Computed values

Crystal & Symmetry & System & Functional & Calculated minimum direct band gap [eV] & expt. \\
\hline
sinoite (N2OSi2) & - & (110) surface plane, slab thickness = 9.4 Å & HSE06@PBE & 5.388 & - \\
hexagonal GeSb2Te4 & - & two-dimensional (2D) nanosheet, layer number N = 1 & PBE+D2 & 0.886 & - \\
vacancy-ordered double perovskite Cl6Cs2Sn(111) & - & slab thickness = 6.0 Å & PBE+D3 & 2.616 & bulk Cl6Cs2Sn (vacancy-ordered double perovskite, Fm-3m): band gap = 3.9 eV \\
chalcopyrite AgGaSe2(110) & - & slab thickness = 6.3 Å & LDA & 1.283 & bulk AgGaSe2 (I-42d): band gap = 1.83 eV \\
InAl2P3 & I-4m2 & (100) surface, 7.9 Å film & PBEsol & 1.665 & - \\
alpha-quartz O2Si & - & - & PBE0@PBE & 8.743 & O2Si (P42/mnm): optical gap = 8.75 eV (single crystal, 290 K, optical absorption threshold) \\
ordered Sn0.5Si0.5O2(010) & #65 & slab thickness = 6.5 Å & HSE06@PBE & 3.193 & - \\
S4SnTi(110) & #74 & slab thickness = 5.0 Å & r2SCAN & 1.010 & - \\
chalcopyrite AgInS2(110) & - & slab thickness = 8.4 Å & HSE06@PBE & 2.252 & bulk AgInS2 (tetragonal chalcopyrite, I-42d): band gap = 1.87 eV \\
chalcopyrite AlCuSe2(110) & - & slab thickness = 6.0 Å & r2SCAN+D3(BJ)-ATM & 1.137 & bulk AlCuSe2 (chalcopyrite, I-42d): band gap = 2.71 eV \\
PtS2Se2Zr & #6 & - & HSE06@PBE & 1.308 & - \\
LiAlS2 & P3m1 & (11-20) surface, 7.5 Å film & PBEsol & 2.711 & - \\